Simulation summary

## Y3HfZr2P6 (space group C2/m)
BEEF-vdW results
density of electronic states g(E) within roughly 0.4 eV on either side of the Fermi level: 0.372 states/eV per atom
energy relative to the composition-weighted average of YHfP2 and YZrP2 in their R-3m forms: -0.396 meV/atom

## MoTa3Nb2C3 (space group P3m1)
HSE results
remark: doubtful: it includes the strain energy of another functional's geometry
ΔEf: -0.64 eV atom⁻¹

## SrMgTl2Cl6 (space group R-3)
r²SCAN results
lowest ω_opt(Γ) (< 0 if imaginary): 30.68 1/cm
direction-averaged optical dielectric constant: 3.184
long-wavelength refractive index n∞ averaged over polarisation directions: 1.784
double refraction (ne − no): -0.029

## Y4P3Sb (space group Cmmm)
GGA-PBEsol results
density of electronic states g(E) within roughly 0.2 eV on either side of the Fermi level: 0.128 states/eV per atom
Hill-averaged shear modulus GH: 52.53 GPa
E_Hill: 130.3 GPa
Poisson's ratio (Hill): 0.240
polycrystalline longitudinal sound velocity: 5.531 km/s
transverse acoustic velocity vT in polycrystalline form: 3.234 km/s

## K2PtF4 (space group P4/mmm)
GGA-PBEsol results
computed minimum direct band gap: 1.822 eV

## ordered Cs0.5K0.5CdAs (space group C2/m)
PET-OMAD-S (machine-learned potential) results
maximum phonon frequency at Γ (simulation cell): 198.4 1/cm

## orthorhombic perovskite BiInO3 (space group Pna21), (010) plane strained biaxially by +1.5%
r²SCAN results
lowest ω_opt(Γ) (< 0 if imaginary): 58.62 1/cm

## fluorite CdF2, [111] axis strained uniaxially by -1.5%
rev-vdW-DF2 results
computed minimum direct band gap: 3.313 eV
measured: unstrained CdF2 (Fm-3m): smallest direct gap 8.7 eV